Computed values

Compound & Symmetry & System & Theory & Remark & Result & experimental value \\
\hline
Ti$_{2}$WP$_{2}$ & P4/mbm & on the lattice of Ti2WB2 & HSE12s & - & DOS near E$_{F}$ (about ±0.2 eV) 0.373 states/eV per atom & - \\
YZnPb & P6$_{3}$/mmc & - & r²SCAN+SOC & - & DOS near E$_{F}$ (about ±0.4 eV) 0.172 states/eV per atom & - \\
TiAsS$_{4}$ & P2/m & - & r2SCAN & doubtful: it includes the strain energy of another functional's geometry & heat of formation -0.7 eV/atom & - \\
CdZnSiO4 & P2/m & - & r2SCAN & - & mean atomic volume 10 A^3/atom & - \\
C4H5F3O3 & P-1 & at 3 GPa & PET-OMat-S+D3(BJ) (machine-learned potential) & - & mean atomic volume 9 A^3/atom & C4H5F3O3 (P-1) at ambient pressure: volume 9.98 Å³/atom (100 K, diffraction) \\
AuGa2 & Cmce & - & r2SCAN & - & mean atomic volume 19 A^3/atom & AuGa2 (Fm-3m): volume 18.57 Å³/atom (diffraction) \\
CrHfCN & Imma & - & HSE12s & doubtful: it includes the strain energy of another functional's geometry & energy relative to the ordered I$\bar{4}$m2 structure -9.766 meV/atom & - \\
A15 Nb$_{3}$Al & - & at 3 GPa & HISS & - & calculated band-gap energy 0.0 eV & Nb3Al (Pm-3n) at ambient pressure: band gap 0 eV (a metal, no gap) \\
C$_{3}$H$_{3}$BrN$_{2}$S$_{3}$ & P2$_{1}$/m & - & LDA & - & orientationally averaged effective hole mass (harmonic average) 2.446 m₀ & - \\
PrCuO$_{3}$ & R$\bar{3}$c & - & PBEsol & - & mean atomic volume 11 A^3/atom & - \\
SrMg$_{2}$InGe & I4mm & - & optB88-vdW & - & DOS near E$_{F}$ (about ±0.2 eV) 0.267 states/eV per atom & - \\
Rh$_{5}$Co & P$\bar{3}$m1 & - & optPBE-vdW & - & heat of formation 0.0 eV/atom & - \\
Rh$_{4}$NiCu & P3m1 & - & PBEsol & - & heat of formation 0.1 eV/atom & - \\
Mn$_{2}$Zr$_{2}$CSi$_{2}$ & I4/mmm & - & LDA & - & heat of formation -0.7 eV/atom & - \\
NiSeO & P2$_{1}$3 & - & SCAN & - & calculated band-gap energy 0.0 eV & - \\
BaMnS$_{2}$O$_{8}$ & R$\bar{3}$ & - & HSE06 & - & maximum local spin moment 4.637 μB & - \\
Sc$_{2}$NiGa & P4/mmm & - & MACE-MPA-0 (machine-learned potential) & - & compression modulus 84 GPa & - \\
SrGe3Te4 & Pm & on the lattice of BaGe3Te4 & r2SCAN & - & calculated band-gap energy 0.7 eV & - \\
Nb$_{2}$VMn$_{3}$ & P6$_{3}$/mmc & spins 120° order & PBEsol & doubtful & DOS near E$_{F}$ (about ±0.4 eV) 1.462 states/eV per atom; maximum local spin moment 0.000 μB & - \\
NaCrHfTe4 & Cm & - & LAK & doubtful: it includes the strain energy of another functional's geometry & heat of formation -0.7 eV/atom & - \\
phi-AgIn2 & I4/mcm & +1.5% uniaxial strain along [001], other dimensions held & PET-MAD-S 1.6 (machine-learned potential) & - & ΔE vs. the undeformed cell 1.343 meV/atom; stress along the uniaxial loading direction (positive for tension) 1.249 GPa & - \\
Ta2Si & I4/mcm & +1.6% uniaxial strain along [110] & PBEsol & - & DOS near E$_{F}$ (about ±0.2 eV) 0.557 states/eV per atom; ΔE vs. the undeformed cell 3.770 meV/atom; stress along the uniaxial loading direction (positive for tension) 4.840 GPa & - \\
C10H2Cl2O2S2 & P21/c & at 8 GPa & r²SCAN+D3(BJ) & - & mean atomic volume 11 A^3/atom & C10H2Cl2O2S2 (P21/c) at ambient pressure: volume 14.55 Å³/atom (100 K, diffraction) \\
In$_{3}$Al$_{3}$As$_{4}$P$_{2}$ & Cm & at 1 GPa & r2SCAN & - & orientationally averaged effective hole mass (harmonic average) 0.260 m₀ & - \\
TiIrRhAl & I$\bar{4}$m2 & on the lattice of TiIrRhGa & LDA & - & DOS near E$_{F}$ (about ±0.2 eV) 0.266 states/eV per atom; mean Fermi velocity ⟨v$_{F}$⟩ 6.465 10⁵ m/s & - \\
YScAl$_{6}$ & P4/mmm & on the lattice of YScGa6 & r2SCAN & - & average nearest-neighbor distance 2.905 Å; ⟨d$_{NN}$⟩ (Al site, 12-fold coordination) 2.943 Å & - \\
Ca$_{3}$Fe$_{2}$O$_{4}$Cl$_{2}$ & I4/mmm & - & PET-OMat-S (machine-learned potential) & without LO-TO splitting & top zone-centre optical mode 570 cm^-1 & - \\
TaMoCN & P63mc & P3m1 order with 25% unlike pairs & r2SCAN & doubtful: a label or description may not fit the structure that was computed & DOS near E$_{F}$ (about ±0.4 eV) 0.441 states/eV per atom; E$_{rel}$ (reference: P3m1 ordering, 12% unlike pairs) 22.80 meV/atom & - \\
NaSrSb & P6$_{3}$/mmc & +1% uniaxial strain along [1-100] & TPSSh & - & calculated band-gap energy 0.3 eV & - \\
LiYbSi & P-6m2 & - & r2SCAN & - & heat of formation -0.5 eV/atom & - \\
Sr$_{4}$IrAg$_{3}$ & R$\bar{3}$m & - & r2SCAN & - & ρ 6.535 g/cm³; average nearest-neighbor distance 3.184 Å; unit-cell parameter a 5.386 Å; c 26.28 Å; ⟨d$_{NN}$⟩ (Ir site, 8-fold coordination) 3.203 Å & - \\
C$_{4}$F$_{6}$ & R$\bar{3}$m & +2% biaxial strain in the (0001) plane & r²SCAN+D3(BJ) & - & ΔE vs. the undeformed cell 0.505 meV/atom; mean in-plane normal stress in the tension-positive convention 0.285 GPa & - \\